First-principles data

* LaKTe2 [R-3m], uniaxial [1-100] strain of -1%: PBE0@PBE calculated bandgap 2.78 eV
* TaTiNb2O8 [Pmmm]: AM05 electronic density of states near the Fermi level (within about 0.4 eV) 0.488 states/eV per atom
* Pt2Ru2GeSi3 [Pm]: WC (remark: doubtful: it includes the strain energy of another functional's geometry) formation energy from the elements -0.62 eV per atom
* TiSi3O8 [P-6m2], P-6m2 atomic arrangement with 50% mixed pairs: PBEsol volumetric mass density 1.924 g cm⁻³, mean NN distance 1.629 angstrom, unit-cell edge length a 5.377 angstrom, c-axis length 17.93 angstrom
* BaCaAu2Si2 [Pmm2]: PBE V/N 25.3 Å3/atom
* ScInS2Te [Imm2]: PBE minimum optical phonon frequency ω_min at the Γ point (imaginary modes negative) 24.36 1/cm
* ordered W0.5Mo0.5S2 [R3m], uniaxial [11-20] strain of +3%: vdW-DF-C09 harmonic average of the effective mass of holes over crystal directions 0.584 mₑ
* Al2SeS [P-6m2], P-6m2 order with 0% unlike pairs: PET-MAD-S 1.6+D3(BJ) (machine-learned potential) V/N 23.2 Å3/atom
* Ga4As [P-43m]: PBE calculated bandgap 0.00 eV
* ordered Hg0.5Zn0.5Te [P3m1], uniaxial [0001] strain of +1.5%: PBE V/N 33.7 Å3/atom
* CuGaSSe [Cc], +1.5% biaxial strain in the (001) plane: PBE (remark: without LO-TO splitting) highest optical phonon frequency at Γ 311 1/cm
* MgGeSi2O6 [R3]: TPSS (remark: doubtful: it includes the strain energy of another functional's geometry) formation energy from the elements -2.39 eV per atom
* rutile titanium dioxide [P42/mnm], biaxial ε∥ = -3%, (001) plane: PET-OMat-S (machine-learned potential) (remark: without LO-TO splitting) highest optical phonon frequency at Γ 823 1/cm; vs lab value: unstrained TiO2 (rutile, P42/mnm): highest zone-centre phonon 826 cm⁻¹ (Raman)
* rock salt vanadium carbide [Fm-3m]: LDA V/N 8.5 Å3/atom; vs lab value: volume 9.14 Å³/atom (diffraction)
* PdCo3 [P-6m2]: PBE volumetric mass density 9.660 g cm⁻³, mean NN distance 2.493 angstrom, unit-cell edge length a 2.607 angstrom, c-axis length 8.269 angstrom, average distance from the Pd site to its 12 nearest neighbors 2.635 angstrom
* Ge2Sc2S2Te3 [Cm]: LDA (remark: doubtful) harmonic average of the effective mass of holes over crystal directions 0.380 mₑ
* AlBAs2 [P-6m2]: PBE+D3 (remark: doubtful) electronic density of states near the Fermi level (within about 0.2 eV) 0.061 states/eV per atom
* Ni4CoSi10 [I4/m]: GFN1-xTB (tight binding) (remark: doubtful: it relaxed to a cell whose proportions differ from the given one's by over 8%) V/N 14.8 Å3/atom
* Zr2WMoN4 [Cm], +0.5% biaxial strain in the (001) plane: PBEsol V/N 11.0 Å3/atom
* AgMn [Pm-3m], lattice fixed to that of CdAg: PBEsol magnetic moment per atom 2.10 μB/atom
* ordered SnS1.75Te0.25 [R3m]: SevenNet-l3i5 (machine-learned potential) (remark: without LO-TO splitting) highest optical phonon frequency at Γ 297 1/cm
* Ga4P2AsSb [I-4], biaxial ε∥ = -0.8%, (110) plane: PBEsol V/N 22.3 Å3/atom
* Al2PtCo [Fm-3m]: optB88-vdW elastic stiffness coefficient c12 146.7 GPa, elastic stiffness coefficient c44 96.77 GPa, highest spin moment of any atom 0.948 Bohr magnetons, Voigt-Reuss-Hill Poisson ratio ν_VRH 0.324, isotropic aggregate VP 5.293 km/s, transverse acoustic velocity vT in polycrystalline form 2.703 km/s
* NiLaGe2O7 [Cmme]: r²SCAN magnetic moment per atom 0.27 μB/atom
* Se5Te [C2]: HSE06 calculated bandgap 0.85 eV
* hexagonal boron nitride, uniaxial [1-100] strain of +1%: LDA V/N 8.6 Å3/atom; vs lab value: unstrained BN (P63/mmc): volume 9.04 Å³/atom (diffraction)
* tetragonal CoLa2O4 [I4/mmm]: PBEsol volumetric mass density 6.830 g cm⁻³, mean NN distance 2.175 angstrom, unit-cell edge length a 3.908 angstrom, c-axis length 12.76 angstrom, average distance from the Co site to its 4 nearest neighbors 1.954 angstrom
* ordered Nb0.5Ta0.5C [P4/mmm]: PBE electronic density of states near the Fermi level (within about 0.2 eV) 0.340 states/eV per atom, ⟨vF⟩ 8.560 10⁵ m/s, modulus of rigidity (Hill average) 214.3 GPa, VRH-averaged elastic modulus E 523.5 GPa, elastic stiffness coefficient c11 587.9 GPa, elastic stiffness coefficient c12 220.9 GPa
* ZrSiC2 [P3m1], biaxial ε∥ = -0.8%, (0001) plane: r²SCAN+D3(BJ)-ATM calculated bandgap 1.11 eV
* PtSe2 (platinum diselenide), sheet, +3% in-plane biaxial strain: PBE minimum optical phonon frequency ω_min at the Γ point (imaginary modes negative) 162.2 1/cm
* InCu [R-3m]: r²SCAN volumetric mass density 8.319 g cm⁻³, mean NN distance 2.767 angstrom, unit-cell edge length a 3.133 angstrom, c-axis length 12.56 angstrom, minimum pair distance r_min around Cu sites 2.767 angstrom
* AlTiN2 [Pmmn]: PBEsol volumetric mass density 4.826 g cm⁻³, mean NN distance 2.026 angstrom, unit-cell edge length a 2.908 angstrom, b lattice parameter 4.110 angstrom, c-axis length 5.923 angstrom, average distance from the Ti site to its 6 nearest neighbors 2.109 angstrom